Calculated properties

## SnCaO3 [Cmcm]
r²SCAN results
wavenumber shift per unit pressure of the highest-lying mode: 6.2 cm-1/GPa
mode Grüneisen parameter γ(ω_max): 1.32
lowest mode Grüneisen parameter γ_i, excluding modes below 50 cm-1: 0.7
K: 148 GPa
expt.: SnCaO3 (Pnma): bulk modulus 162.6 GPa (single crystal, single-crystal X-ray diffraction under pressure)

## Os2ThSi2 [I4/mmm]
r²SCAN results
wavenumber shift per unit pressure of the highest-lying mode: 4.0 cm-1/GPa
mode Grüneisen parameter γ(ω_max): 1.88
lowest mode Grüneisen parameter γ_i, excluding modes below 50 cm-1: 1.0
K: 189 GPa